Computed values

rhombohedral NaSbSe2 (R-3m, No. 166), under biaxial strain of +1.5% in the (11-20) plane, other dimensions fixed by HSE06 hybrid DFT (remark: without LO-TO splitting) => top optical phonon 192 cm⁻¹
tetragonal Co2HfSi2 (I4/mmm, No. 139), biaxial ε∥ = +1%, (110) plane by PET-OMat-S (machine-learned potential) (remark: without LO-TO splitting) => top optical phonon 492 cm⁻¹
tetragonal Ba3Lu2O7 (I4/mmm, No. 139), biaxial ε∥ = +1%, (110) plane by GGA-PBEsol (remark: without LO-TO splitting) => top optical phonon 537 cm⁻¹
MnSn2 (P4/mmm) by GGA-PBEsol (remark: not the ground state; without LO-TO splitting) => top optical phonon 213 cm⁻¹
hexagonal PtAgIn6 (P-6m2, No. 187) by GGA-PBEsol (remark: without LO-TO splitting) => top optical phonon 151 cm⁻¹
orthorhombic Ca2BiInS5 (Cmc2_1, No. 36) by r2SCAN meta-GGA (remark: without LO-TO splitting) => top optical phonon 378 cm⁻¹
NaH2I (P21/m) by rVV10 (remark: without LO-TO splitting) => top optical phonon 4273 cm⁻¹
1T-HfSe2 (P-3m1, No. 164), uniaxially strained by -1.6% along [1-100] by rev-vdW-DF2 (remark: without LO-TO splitting) => top optical phonon 227 cm⁻¹
rhombohedral ordered SnS0.25Se0.25Te0.5 (R3m, No. 160) by r2SCAN meta-GGA (remark: without LO-TO splitting) => top optical phonon 194 cm⁻¹
monoclinic RbTlCuAuI4 (C2, No. 5) by PET-OMat-S (machine-learned potential) (remark: without LO-TO splitting) => top optical phonon 242 cm⁻¹
trigonal CaMn2O8 (P-3m1, No. 164) by vdW-DF2 (remark: without LO-TO splitting) => top optical phonon 941 cm⁻¹
trigonal Lu3SeS2 (P-3m1, No. 164) by PET-OMAD-S (machine-learned potential) (remark: without LO-TO splitting) => top optical phonon 283 cm⁻¹
hexagonal-diamond Ge, [0001], [11-20] shear strain component = +3% by DFT-LDA (remark: without LO-TO splitting) => top optical phonon 291 cm⁻¹ [experiment: unstrained Ge (4-layer polytype, P63/mmc): highest zone-centre phonon = 299 cm⁻¹ (powder, Raman)]
Cu2ZnSiS2Se2 (Fmm2), at 4 GPa by GGA-PBEsol (remark: without LO-TO splitting) => top optical phonon 477 cm⁻¹
tetragonal SnPbGe2 (P-4m2, No. 115) by DFT-LDA (remark: without LO-TO splitting) => top optical phonon 217 cm⁻¹
rhombohedral MgPb4S5 (R3m, No. 160) by PET-OMAD-S (machine-learned potential) (remark: without LO-TO splitting) => top optical phonon 335 cm⁻¹
3R-NbS2 (R3m), +0.5% biaxial strain in the (0001) plane by optB88-vdW (remark: without LO-TO splitting) => top optical phonon 375 cm⁻¹ [experiment: unstrained NbS2 (3-layer polytype, R3m): highest zone-centre phonon = 450 cm⁻¹ (Raman spectroscopy)]
monoclinic NaAlSe2S (Cm, No. 8) by GGA-PBEsol (remark: doubtful: it relaxed to a cell whose proportions differ from the given one's by over 8%; without LO-TO splitting) => top optical phonon 428 cm⁻¹
GeSi5C2 (Pmm2), +3.6% uniaxial strain along [100] by HISS (remark: without LO-TO splitting) => top optical phonon 706 cm⁻¹
Na3HgF6 (R3) by HSE06 hybrid DFT (remark: without LO-TO splitting) => top optical phonon 408 cm⁻¹
orthorhombic PbSi5C6 (Pmm2, No. 25) by PET-OMAD-S (machine-learned potential) (remark: without LO-TO splitting) => top optical phonon 870 cm⁻¹
orthorhombic Cd3Se2Te (Imm2, No. 44) by SevenNet-0 (machine-learned potential) (remark: without LO-TO splitting) => top optical phonon 165 cm⁻¹
cubic Hf3N4 (I-43d) by GGA-PBEsol (remark: without LO-TO splitting) => top optical phonon 679 cm⁻¹
cubic TiN (Pm-3m, No. 221) by r2SCAN meta-GGA (remark: without LO-TO splitting) => top optical phonon 513 cm⁻¹
monoclinic BaZnGa (C2/m, No. 12) by GGA-PBEsol (remark: without LO-TO splitting) => top optical phonon 166 cm⁻¹
tetragonal LuCoIrGe2 (I-4m2, No. 119), under biaxial strain of +1.5% in the (001) plane, other dimensions fixed by PET-OMat-S (machine-learned potential) (remark: without LO-TO splitting) => top optical phonon 280 cm⁻¹
MgCdZnO3 (P3m1) by PBEsol+D3 (remark: without LO-TO splitting) => top optical phonon 593 cm⁻¹
rhombohedral SnTe2 (R-3m, No. 166), keeping the ZrTe2 lattice by rVV10 (remark: without LO-TO splitting) => top optical phonon 126 cm⁻¹
tetragonal TaMo8 (I4/mmm, No. 139) by HSE06 hybrid DFT (remark: without LO-TO splitting) => top optical phonon 296 cm⁻¹
trigonal Cd3Mg3S4Se2 (P3m1, No. 156) by MACE-MPA-0 (machine-learned potential) (remark: without LO-TO splitting) => top optical phonon 347 cm⁻¹
orthorhombic SrYAl2 (Amm2, No. 38) by HSE06 hybrid DFT (remark: doubtful: it relaxed to a cell whose proportions differ from the given one's by over 8%; without LO-TO splitting) => top optical phonon 315 cm⁻¹
tetragonal Cs2TlVSe4 (I-42m, No. 121), uniaxially strained by -1.5% along [110] by HSE06 hybrid DFT (remark: without LO-TO splitting) => top optical phonon 387 cm⁻¹